Calculated properties

| Crystal | Space group | Case | Functional | Remark | Maximum zone-center phonon frequency (no LO-TO splitting) [1/cm] | observed |
|---|---|---|---|---|---|---|
| ordered Ga0.25Sc0.25In0.5N | Cm, monoclinic | (100) biaxial strain, ε = -1% | DFT (r2SCAN) | without LO-TO splitting | 633 | - |
| CdAgLaSb2 | P3m1, trigonal | [11-20]–[1-100] shear strain: +4.5% | SevenNet-0 (machine-learned potential) | without LO-TO splitting | 136 | - |
| Ba2PCl | R-3m, rhombohedral | - | AM05 | without LO-TO splitting | 222 | - |
| Al2Bi2BaO7 | R32, rhombohedral | - | AM05 | without LO-TO splitting | 917 | - |
| MgY2Te4 | R-3m | on the lattice of MgBi2Te4 | PET-MAD-S 1.6+D3(BJ) (machine-learned potential) | without LO-TO splitting | 235 | - |
| VRu4HfN6 | P3m1, trigonal | - | DFT-PBEsol | without LO-TO splitting | 637 | - |
| PtTa7 | I4/mmm, tetragonal | [100] axis strained uniaxially by -0.5% | EAM (force field) | without LO-TO splitting | 159 | - |
| Al5AgTi4 | P4/mmm, tetragonal | - | PET-OMat-S (machine-learned potential) | without LO-TO splitting | 296 | - |
| Cd4ZnS3Se2 | Imm2 | - | Stillinger-Weber (force field) | without LO-TO splitting | 424 | - |
| Sn3InLu2O6 | C2/m, monoclinic | - | DFT-PBEsol | without LO-TO splitting | 549 | - |
| CuAuCo2 | P4/mmm, tetragonal | - | EAM (force field) | doubtful: it relaxed to a cell whose proportions differ from the given one's by over 8%; without LO-TO splitting | 244 | - |
| CaSc2PdPt | Cmcm | - | DFT (r2SCAN) | without LO-TO splitting | 303 | - |
| BaCu2Sn2 | C2/m | - | PET-MAD-S 1.6 (machine-learned potential) | without LO-TO splitting | 211 | - |
| BiMgSe2Br | C2/m, monoclinic | - | PET-OMat-S (machine-learned potential) | without LO-TO splitting | 264 | - |
| Zr2HfSc | P4/mmm, tetragonal | - | DFT-PBEsol | without LO-TO splitting | 196 | - |
| ordered PbS0.8Se0.2 | R-3m, rhombohedral | - | DFT (r2SCAN) | without LO-TO splitting | 233 | - |
| ordered Hg0.8Zn0.2S0.8Te0.2 | Imm2, orthorhombic | - | DFT (r2SCAN) | without LO-TO splitting | 269 | - |
| D022 VNi3 | I4/mmm | +1.5% biaxial strain in the (001) plane | DFT-PBEsol | without LO-TO splitting | 265 | - |
| CdBa2B2O6 | C2/m, monoclinic | - | r²SCAN+D3(BJ)-ATM | without LO-TO splitting | 1234 | - |
| wurtzite-derived zinc silicon nitride | - | (001) biaxial strain, ε = -0.5% | r²SCAN+D3(BJ) | without LO-TO splitting | 961 | - |
| Al6RhNi3Nb2 | I4mm, tetragonal | under 20 GPa | DFT-PBEsol | without LO-TO splitting | 425 | - |
| 4H-SnS2 | P63mc | +2.25% shear strain between [1-100] and [11-20] | HSE06+D3 | without LO-TO splitting | 372 | unstrained SnS2 (P-3m1): highest zone-centre phonon = 339 cm⁻¹ (single crystal, room-temperature far-infrared reflectivity) |
| PtV5 | C2/m, monoclinic | in the unit cell of Ta5Pt | DFT (r2SCAN) | without LO-TO splitting | 221 | - |
| ordered CdS0.25Se0.5Te0.25 | P4mm, tetragonal | - | PET-MAD-S 1.6 (machine-learned potential) | without LO-TO splitting | 252 | - |
| In5N3P2 | R-3m, rhombohedral | - | DFT-PBEsol | without LO-TO splitting | 425 | - |
| Nb4Ta2C3 | P-3m1, trigonal | - | DFT-PBEsol | without LO-TO splitting | 647 | - |
| InSbV2O8 | P2, monoclinic | - | hybrid DFT (HSE06) | without LO-TO splitting | 964 | - |
| AuIr2 | I4/mmm, tetragonal | - | DFT-PBEsol | without LO-TO splitting | 197 | - |
| Be3HgS2Te2 | R3m, rhombohedral | - | PET-OMat-S (machine-learned potential) | without LO-TO splitting | 677 | - |
| Cd2Ir3Zr2 | R-3m, rhombohedral | [1-100] axis strained uniaxially by -1.2% | DFT (r2SCAN) | without LO-TO splitting | 205 | - |
| V4WCr | P4/mmm | - | SevenNet-l3i5 (machine-learned potential) | without LO-TO splitting | 287 | - |
| InCuPtTi | F-43m, cubic | in the unit cell of TiNiCuIn | DFT (r2SCAN) | without LO-TO splitting | 247 | - |